Simulation summary

Within DFT-HSE06, Pb₄SnS₃Se₂ [Imm2, #44] is found to have a calculated smallest direct gap of 0.538 eV.

Within HSE06+D3(BJ), SbN₂F₅ [Immm, #71] is found to have a calculated smallest direct gap of 6.848 eV, a G_VRH of 7.91 GPa, a Young's modulus (Voigt–Reuss–Hill average) of 19.94 GPa and a Hill-averaged Poisson ratio of 0.261.

MgTiN₂ [R3̄m, #166] was studied in MGGAC, where its calculated smallest direct gap equals 1.978 eV.

Within DSH, B3 aluminium antimonide is found to have a calculated smallest direct gap of 2.323 eV. In experiments on it, the smallest direct gap is 2.22 eV (single crystal, 300 K, p-type, electroreflectance).

Na2Pt3Se4 [Fmmm] was studied in DFT-HSE06, where its calculated smallest direct gap equals 1.454 eV.

CaZn₃S₂Se₂ [Amm2, #38] was studied in DD-PBE0, where its calculated smallest direct gap equals 2.368 eV.

Within MGGAC, ordered Cs₀.₅Rb₀.₅S [Pmc2₁, #26] is found to have a calculated smallest direct gap of 2.730 eV.

Within DFT-HSE06, strontium titanium oxide [R3̄, #148] (+1.5% (101̄0) biaxial strain) is found to have a calculated smallest direct gap of 5.351 eV. In the lab, unstrained SrTiO3 (perovskite, Pm-3m) shows a smallest direct gap of 3.75 eV (ellipsometry).

Within evGW0@r²SCAN, Na₇BiO₆ [R3, #146] is found to have a calculated smallest direct gap of 3.585 eV.

Within ωB97X, ordered Zn₂Sn₀.₅Si₀.₅O₄ [I4̄, #82] is found to have a calculated smallest direct gap of 8.584 eV.

BiSb3STe5 [Pm] (+2.4% uniaxial strain along [001]) was studied in HSE06+D3(BJ), where its calculated smallest direct gap equals 0.658 eV.

Within DFT-HSE06, Rb₂Li₂GeO₄ [C2/m, #12] (at the lattice parameters of Rb₂Li₂PbO₄) is found to have a calculated smallest direct gap of 3.437 eV.

Within DFT-HSE06, ordered Hf₀.₅Zr₀.₅O₂ [Pc, #7] (under biaxial strain of +1% in the (001) plane, other dimensions fixed) is found to have a calculated smallest direct gap of 5.799 eV.

potassium aurate(III) [C2/m, #12] was studied in r²SCAN0, where its calculated smallest direct gap equals 4.568 eV.

BiGaSb₂S₆ [R3m, #160] (at the lattice parameters of BiInSb₂S₆) was studied in HSE06+D3(BJ), where its calculated smallest direct gap equals 0.940 eV.

Within DFT-PBEsol, Ba2SnO4 [Pbam] is found to have a calculated smallest direct gap of 2.483 eV.